Simulation summary

crystal  symmetry  method  average volume per atom [Å³ per atom]  experiment
GeSiB₅  C2  DFT (r2SCAN)  10.8  -
Pt3SnO8  Pm  DFT (r2SCAN)  12.4  -
LaCuO3  P21/c  r2SCAN+U  13.9  LaCuO3 (P4/mmm): volume 11.59 Å³/atom (diffraction)
AlNiYSi  Cmcm  DFT (r2SCAN)  17.1  -
Al₁₆Zn₈O₃₁  R3m  DFT (r2SCAN)  9.5  -
V3(BO3)2  Pnnm  r2SCAN+U  9.9  -
Lu2Si2O7  P41212  DFT (r2SCAN)  11.7  volume 11.70 Å³/atom (293 K, diffraction)
Pb₃Ba₂O₈  C2/m  DFT (r2SCAN)  17.8  -
SiS2  Pmc21  r2SCAN+rVV10  21.5  SiS2 (I-42d): volume 21.34 Å³/atom (diffraction)
Ga₁₁O₁₅N  P1  hybrid DFT (HSE06)  10.3  -
ScTeS  P1̄  DFT (r2SCAN)  26.3  -
ScAcO₃  R3̄c  r2SCAN+rVV10  13.7  -
AlB2-type YB2  P6/mmm  DFT (r2SCAN)  12.2  volume 11.98 Å³/atom (diffraction)
InSe₂  C2/m  r2SCAN+rVV10  26.1  -
IrBa₃O₆  C2/m  DFT (r2SCAN)  16.8  -
silicon phosphide (SiP)  P6₃/mmc  HSE06+D3  19.3  SiP (Cmc21): volume 20.64 Å³/atom (293 K, diffraction)
Bi₂PtSr₄  I4̄2d  DFT (r2SCAN)  34.7  -
Fe₄PbSr₆O₁₀Cl₆  P4̄m2  r2SCAN+U  18.2  -
M-fergusonite lutetium niobate  -  DFT (r2SCAN)  11.9  -
iseite (Mo₃Mn₂O₈)  -  r2SCAN+U  11.5  volume 11.50 Å³/atom (diffraction)
BeNb₅Si₂  I4/mcm  DFT-PBEsol  15.3  -
Au₂BiBaTe₂  P3̄m1  optB86b-vdW  30.7  -
TaIrNa₂O₆  P2₁/c  DFT (r2SCAN)  11.3  -
Mo₂NbHg₂CsTe₂Se₄  Cm  r2SCAN+rVV10  25.3  -